DFT results

RuTiLiSb [F-43m, #216] was studied in SCAN, where its theoretical band gap equals 1.17 eV.
Within rev-vdW-DF2, wolframite-type TaGaO4 (-2.4% biaxial strain in the (001) plane) is found to have a theoretical band gap of 3.58 eV. When unstrained TaGaO4 (P2/c) is measured, the band gap is 4.61 eV (powder, diffuse reflectance).
CuW [Pmmn, #59] was studied in HSE06, where its theoretical band gap equals 0.00 eV.
Within PBEsol, RuVNb [Cm, #8] is found to have a theoretical band gap of 0.00 eV.
Within r²SCAN, ordered Cd0.25Hg0.75S0.25Se0.25Te0.5 [Cm, #8] is found to have a theoretical band gap of 0.00 eV.
Si3CSn2 [Imm2] was studied in mTASK, where its theoretical band gap equals 0.00 eV.
Within optB88-vdW, YIrCoSi2 [I-4m2] is found to have a theoretical band gap of 0.00 eV.
Within BEEF-vdW, SnCuRhTi [F-43m, #216] is found to have a theoretical band gap of 0.00 eV.
Within N12, SnWHf [I4/mmm, #139] is found to have a theoretical band gap of 0.00 eV.
Within PBEsol+SOC, Ni2Pt2Mn [C2/m, #12] is found to have a theoretical band gap of 0.00 eV.
zinc-blende ZnS (+2.25% shear strain between [110] and [001]) was studied in r²SCAN, where its theoretical band gap equals 2.63 eV. In the lab, unstrained ZnS (sphalerite, F-43m) shows a band gap of 3.6 eV.
MgGa2PbN4 [I-42m] (on the lattice of MgGa2SnN4) was studied in GLLB-SC, where its theoretical band gap equals 1.71 eV.
ZnY5 [P4/mmm, #123] was studied in r²SCAN, where its theoretical band gap equals 0.00 eV.
Within HSE06, Sn6Cu3NiCo2 [R-3, #148] (at 16 GPa) is found to have a theoretical band gap of 0.00 eV.
Within DD-PBE0, Cd2CaRb2Te4 [C2/m, #12] is found to have a theoretical band gap of 2.42 eV.
Pd3Na2 [C2/m, #12] was studied in HSE06, where its theoretical band gap equals 0.00 eV.